We ran SevenNet-l3i5 (machine-learned potential) on Co₄SiGe₃ (R3) and found that its shear modulus (Hill average) is 55.78 GPa, its Young's modulus (Hill average) is 150.4 GPa, its elastic constant C11 is 259.0 GPa, its elastic constant C12 is 133.1 GPa, its elastic constant C13 is 106.3 GPa and its elastic constant C33 is 278.8 GPa.

Experiment gives GaSb (F-43m) a shear modulus of 34.2 GPa (isotropic average of measured elastic constants), a Young's modulus of 76 GPa (cubic, 298 K), a C11 of 88.39 GPa (single crystal, 298 K), a C12 of 40.3 GPa (at 298 K, from ultrasonic wave velocities), a C44 of 43.24 GPa (single crystal, 293 K, ultrasonic) and a Poisson's ratio of 0.31 (zincblende). We ran DFT (PBE) on zinc-blende GaSb (F4̄3m) and found that its shear modulus (Hill average) is 28.58 GPa, its Young's modulus (Hill average) is 70.99 GPa, its elastic constant C11 is 72.89 GPa, its elastic constant C12 is 32.32 GPa, its elastic constant C44 is 35.96 GPa and its Poisson's ratio (Hill average) is 0.242.

When ScGa2N3 (Cm) is calculated with PET-MAD-S 1.6 (machine-learned potential), the shear modulus (Hill average) is 72.44 GPa, the Young's modulus (Hill average) is 189.7 GPa, the Poisson's ratio (Hill average) is 0.309, the longitudinal speed of sound in a polycrystal is 7.194 km/s, the transverse speed of sound in a polycrystal is 3.780 km/s and the elastic Debye temperature is 544.3 K.

We ran PET-OMat-S (machine-learned potential) on MgHgS₂ (P4̄m2) and found that its shear modulus (Hill average) is 17.47 GPa, its Young's modulus (Hill average) is 47.16 GPa, its elastic constant C11 is 82.09 GPa, its elastic constant C12 is 31.39 GPa, its elastic constant C13 is 45.60 GPa and its elastic constant C33 is 61.73 GPa.